[PBEsol] copper (space group Fm-3m, #225): bulk modulus K = 164 GPa [measured: bulk modulus = 140 GPa (cold-drawn)]
[GFN1-xTB (tight binding)] Pb6SeTe5 (space group P-3m1, #164), uniaxial [11-20] strain of -1%: average volume per atom = 29.4 Å³/atom
[revPBE] TaWO4 (space group Cmmm, #65): average volume per atom = 11.7 Å³/atom
[PBE] Ba3In2O6 (space group I4/mmm, #139), uniaxial [001] strain of +1.2%: computed lowest direct band-gap energy E_dir = 1.325 eV
[LDA] stannous oxide (space group Pmn21, #31), -3% biaxial strain parallel to (010): lowest optical phonon frequency at Γ (imaginary shown as negative) = 97.35 cm^-1
[PET-OMat-S (machine-learned potential)] Cs2Ge2Cl3Br3 (space group P4mm, #99): average volume per atom = 34.3 Å³/atom
[PET-OMat-S (machine-learned potential)] LiTaN2 (space group R-3m, #166): elastic stiffness constant C11 = 354.9 GPa, elastic stiffness constant C12 = 83.87 GPa, elastic stiffness constant C13 = 50.19 GPa, elastic stiffness constant C33 = 286.6 GPa, elastic stiffness constant C44 = -29.04 GPa
[Stillinger-Weber (force field)] wurtzite CdTe (space group P63mc): shear modulus (VRH average) = 19.95 GPa, aggregate Young's modulus Y (VRH) = 51.77 GPa, elastic stiffness constant C11 = 70.59 GPa, elastic stiffness constant C12 = 30.36 GPa, elastic stiffness constant C13 = 26.96 GPa, elastic stiffness constant C33 = 74.06 GPa [measured: CdTe (F-43m): shear modulus = 13.9 GPa (polycrystal), Young's modulus = 37.3 GPa]
[PBE] BaAl2ZrS6 (space group I-42m): mass per unit volume = 3.898 g/cm3, average nearest-neighbor distance ⟨dNN⟩ = 2.511 Å, lattice parameter a = 6.443 Å, c = 9.746 Å, mean radius of the first coordination shell around the sulfur site = 2.462 Å
[PBEsol] ordered Sc0.5In0.5N (space group R-3m, #166): lattice parameter a = 3.252 Å, c = 15.57 Å, mass per unit volume = 6.561 g/cm3, average nearest-neighbor distance ⟨dNN⟩ = 2.264 Å, shortest bond length from Sc to its first coordination sphere = 2.245 Å, largest Sc–ligand distance in the first coordination shell = 2.245 Å
[LDA+U] LiCuO (space group I4/mmm, #139): computed lowest direct band-gap energy E_dir = 2.164 eV
[WC] VZn3 (space group Pm-3m, #221), -4.5% biaxial strain parallel to (001) (remark: without LO-TO splitting): highest-frequency Γ mode without LO–TO splitting = 321 cm^-1
[revPBE+D3(BJ)] ordered AlP0.5As0.5 (space group R3m, #160): bulk modulus K = 84 GPa
[PBEsol] Ag3Au3Sn2 (space group R3m, #160): density of electronic states g(E) within roughly 0.2 eV on either side of the Fermi level = 0.277 states/eV per atom
[PBEsol] TiFe (space group Pm-3m): average volume per atom = 12.4 Å³/atom [measured: volume = 13.18 Å³/atom (diffraction)]
[PBEsol] GeSi3 (space group Imm2), +1.5% biaxial strain in the (010) plane (remark: without LO-TO splitting): highest-frequency Γ mode without LO–TO splitting = 482 cm^-1 [measured: Si0.75Ge0.25 (diamond-type random alloy, Fd-3m): highest zone-centre phonon = 502 cm⁻¹ (film, 300 K, Raman scattering)]
[PBEsol+D3(BJ)] HAlO2 (space group Pmmn, #59): energy relative to the Pnma phase = 77.12 meV per atom
[PBE0@PBE] Bi2Te2S, two-dimensional structure, strained +2% along both in-plane axes: computed bandgap = 1.85 eV
[PBEsol] LuH2Cl (space group P6/mmm, #191): elastic stiffness constant C44 = 5.57 GPa, νH = 0.313
[r2SCAN] rhombohedral antimony, under uniaxial strain of +1.5% in the [11-20] direction, other dimensions fixed: strain energy per atom = 2.115 meV per atom, uniaxial stress (+ tensile, − compressive) = 1.383 GPa
[PBE] vacancy-ordered double perovskite cesium tin(IV) bromide (space group Fm-3m, #225): shear modulus (VRH average) = 4.06 GPa, aggregate Young's modulus Y (VRH) = 10.38 GPa, elastic stiffness constant C11 = 11.81 GPa, elastic stiffness constant C12 = 5.73 GPa, elastic stiffness constant C44 = 4.94 GPa
[PW91] Ba2ZrTiO6 (space group Pmm2, #25): computed lowest direct band-gap energy E_dir = 2.748 eV
[PBEsol] Sc2GaAlO6 (space group Cm, #8): conduction-band effective mass = 0.50 m0
[PBEsol] L12 ScIn3, -0.5% biaxial strain parallel to (111): strain energy per atom = 0.459 meV per atom, average in-plane stress (tensile positive) = -0.604 GPa